First-principles data

orthorhombic NiGe by DFT-r2SCAN => formation energy -0.26 eV/atom
EuGa2 [Cmmm] by DFT-r2SCAN => bulk modulus 52 GPa
Na3Co2O5 [P21/m] by r²SCAN+U (remark: the magnetic order is undecided) => maximum local moment m_max 0.75 Bohr magnetons, magnetization 0.12 T, ferromagnetic stabilization energy relative to the lowest competing magnetic order 0.0 meV per magnetic atom
YPtGa [P-62m] by DFT-r2SCAN => D_calc 10.01 g/cm3, formation energy with respect to competing phases 35 meV per atom, cohesive energy 5.38 eV/atom, electronic density of states at the Fermi level N(EF) 0.74 per eV per atom
TlAuBr4 [P21/c] by r²SCAN+rVV10 => D_calc 6.41 g/cm3, formation energy with respect to competing phases -28 meV per atom, cohesive energy 2.47 eV/atom
LaBiNi2O6 [R3] by a learned potential, which relaxed it where DFT didn't => equilibrium volume predicted by a machine-learned interatomic potential 12.10 Å3/atom, energy of formation from structural optimisation using only a machine-learning force field -1.770 eV/atom, energy relative to competing phases after MLIP-only relaxation 40 meV per atom
Re2MnB2 [P4/mbm], nonmagnetic calculation by DFT-r2SCAN => D_calc 14.92 g/cm3, cohesive energy 6.25 eV/atom, electronic density of states at the Fermi level N(EF) 0.751 per eV per atom
chalcopyrite CdGeAs2 by DFT-r2SCAN => D_calc 5.50 g/cm3, formation energy with respect to competing phases -21 meV per atom, cohesive energy 2.82 eV/atom; vs expt.: density 5.6 g/cm³ (chalcopyrite, pycnometric)
Na4FeO4 [C2/c] by r²SCANh => magnetization M 0.44 μ_B/atom
Ge [P-3m1] by DFT-r2SCAN => V/N 22.8 Å3/atom; vs expt.: Ge (Fd-3m): volume 22.63 Å³/atom (diffraction)
Cs2CoO3 [C2/m], pH: 14 by a Pourbaix diagram (r²SCAN+U, with tabulated energies of ions and oxides) => Pourbaix decomposition energy at pH 14 and 1.23 V 0.49 eV/atom, atomic fraction lost to dissolution or gas evolution at pH 14 and 1.23 V (excluding O and H) 67 %, volume ratio of oxygen-containing solid products to the parent phase at pH 14 and 1.23 V 0.2
PtSi3P2 [P1] by DFT-r2SCAN => formation energy -0.46 eV/atom
CsKMn3Al2O9 [Cmcm] by r²SCAN+U => D_calc 4.26 g/cm3
Ca3GeN3 [R-3] by DFT-HSE06 => theoretical E_gap 1.25 eV
U2FeOs [P213] by DFT-r2SCAN => V/N 17.3 Å3/atom
spodiosite-type Ca2CrO4Cl by r²SCAN+U => V/N 15.2 Å3/atom; vs expt.: volume 15.31 Å³/atom (diffraction)
NbO2 [P21/c] by r²SCAN+rVV10 => D_calc 6.42 g/cm3, formation energy with respect to competing phases 39 meV per atom, cohesive energy 6.96 eV/atom, electronic density of states at the Fermi level N(EF) 0.07 per eV per atom; vs expt.: NbO2 (tetragonal, I41/a): density 5.9 g/cm³ (theoretical density), cohesive energy 6.9272 eV per atom (0 K)
Na2ZnGe [P63/mmc] by DFT-r2SCAN => magnetization M 0.00 μ_B/atom
Sc2BrCl2 [C2/m] by HSEsol => magnetization M 0.00 μ_B/atom
monazite-type PbSeO4 by DD-r²SCANH with spin-orbit coupling => energy by which the lowest direct gap exceeds the band gap with the DD-r2SCANH functional 0.06 eV
BaPtF5 [P-1] by GW (G0W0@HSE06) => theoretical E_gap 5.77 eV
KPt4B4 [I4/m] by DFT-r2SCAN => V/N 13.8 Å3/atom
RbKPtC2 [P21/m] by r²SCAN+rVV10 => shear modulus 19 GPa, Young's modulus (Y) 51 GPa
CsRbO [Pnma] by r²SCAN+rVV10 => formation energy -1.12 eV/atom
BiAl3O6 [P-3] by r²SCAN+rVV10 => shear modulus 52 GPa, Young's modulus (Y) 126 GPa
Na3TiF8 [Cmcm] by DFT-r2SCAN (remark: the magnetic order is undecided) => magnetization M 0.00 μ_B/atom
YPtAs [P63mc] by DFT-PBE => V/N 20.5 Å3/atom
CaTa2O6 [C2/c] by DFT-r2SCAN => formation energy -3.08 eV/atom
CaV2SiO6 [Cc] by r²SCAN+U => maximum local moment m_max 1.59 Bohr magnetons, magnetization 0.40 T, ferromagnetic stabilization energy relative to the lowest competing magnetic order 2 meV per magnetic atom
Rb2NaGdF6 [I4/m] by r²SCAN+rVV10 => D_calc 4.49 g/cm3, formation energy with respect to competing phases 16 meV per atom, cohesive energy 4.81 eV/atom
Rb2CuInCl6 [P-3m1] by r²SCAN+rVV10 => magnetization M 0.00 μ_B/atom
CuBr-IV by r²SCAN+rVV10 => shear modulus 11 GPa, Young's modulus (Y) 28 GPa